crystal & symmetry & system & method & remark & result & experiment \\
\hline
monoclinic La2FeCoGe4 & Pm, #6 & - & GGA-PBEsol & - & density of electronic states g(E) within roughly 0.4 eV on either side of the Fermi level 0.814 states/eV per atom; spin polarization near E_F -22.94 %; max. atomic spin moment m_s 1.103 μ_B & - \\
orthorhombic La2Pt4CuSi3 & C222, #21 & As-on-Si substitution (5-fold site), site fraction 1/9 & N12 & - & density of electronic states g(E) within roughly 0.4 eV on either side of the Fermi level 0.533 states/eV per atom & - \\
monoclinic Ti3NiGe2Si2 & Pm, #6 & Ag-on-Ni substitution, site fraction 1/4 & OFR2 & - & density of electronic states g(E) within roughly 0.4 eV on either side of the Fermi level 0.556 states/eV per atom & - \\
trigonal La3Te2S & P-3m1, #164 & neutral vacant La site (next to 6 Te), 24-atom supercell & r²SCAN+SOC & - & density of electronic states g(E) within roughly 0.4 eV on either side of the Fermi level 0.512 states/eV per atom & - \\
tetragonal Mn3Fe2Pd2Ni3 & P4mm, #99 & Au-on-Pd substitution (next to 8 Fe and 4 Pd), x_Au = 25% & r²SCAN & - & density of electronic states g(E) within roughly 0.4 eV on either side of the Fermi level 0.534 states/eV per atom; spin polarization near E_F -50.34 %; net μ_spin per cell 41.7 μ_B; max. atomic spin moment m_s 3.959 μ_B & - \\
tetragonal SrRuO3 & I4/mcm, #140 & Al-on-Ru substitution, x_Al = 12.5% & rMS-RPBEl & - & density of electronic states g(E) within roughly 0.4 eV on either side of the Fermi level 0.293 states/eV per atom; spin polarization near E_F -28.98 %; net μ_spin per cell 14.86 μ_B; max. atomic spin moment m_s 1.525 μ_B & - \\
Ni2In-type MnCoGe & - & - & r²SCAN+rVV10 & - & density of electronic states g(E) within roughly 0.4 eV on either side of the Fermi level 0.470 states/eV per atom; spin polarization near E_F -7.94 %; max. atomic spin moment m_s 3.633 μ_B & ordered moment = 2.4 μB (hexagonal Ni2In-type, for Mn, NMR) \\
tetragonal Ba4SrCa3 & P4/mmm, #123 & - & optB88-vdW & - & density of electronic states g(E) within roughly 0.4 eV on either side of the Fermi level 1.433 states/eV per atom & - \\
trigonal Ba3ScNb2O9 & P-3m1, #164 & neutral vacant Ba site (site 2 of 2), 45-atom supercell & MS-PBEl & doubtful: the average over energy may be far from the value at the Fermi level itself, and can even change the other way & density of electronic states g(E) within roughly 0.4 eV on either side of the Fermi level 0.156 states/eV per atom & - \\
Ti6MnP2 & P31m & - & r²SCAN & - & density of electronic states g(E) within roughly 0.4 eV on either side of the Fermi level 0.962 states/eV per atom & - \\
monoclinic Au4Ag7Sb & C2/m, #12 & - & LDA & - & density of electronic states g(E) within roughly 0.4 eV on either side of the Fermi level 0.259 states/eV per atom & - \\
GaBPSb & Cm & neutral B vacancy (site 3 of 3), 24-atom cell & HSE & - & density of electronic states g(E) within roughly 0.4 eV on either side of the Fermi level 0.125 states/eV per atom & - \\
Heusler FeCo2Ge & - & Si-on-Ge substitution, site fraction 1/8 & N12 & - & density of electronic states g(E) within roughly 0.4 eV on either side of the Fermi level 1.276 states/eV per atom; spin polarization near E_F -68.62 %; net μ_spin per cell 40.91 μ_B; max. atomic spin moment m_s 2.623 μ_B & - \\
monoclinic Co2AlSiGe & Cm, #8 & - & GGA-PBEsol & - & density of electronic states g(E) within roughly 0.4 eV on either side of the Fermi level 0.368 states/eV per atom; mixing enthalpy with respect to P-3m1 Co2AlSi2 and P-3m1 Co2AlGe2 14.24 meV per atom & - \\
Ru5Si3 & Pbam & Fe substituting for Ru (next to 7 Ru and 6 Si), 1 in 20 & HSE & - & density of electronic states g(E) within roughly 0.4 eV on either side of the Fermi level 0.370 states/eV per atom; spin polarization near E_F 1.39 %; net μ_spin per cell 3.272 μ_B; max. atomic spin moment m_s 3.264 μ_B & - \\
Rh4PdAl5 & P4/mmm & - & GGA-PBEsol & - & density of electronic states g(E) within roughly 0.4 eV on either side of the Fermi level 0.305 states/eV per atom & - \\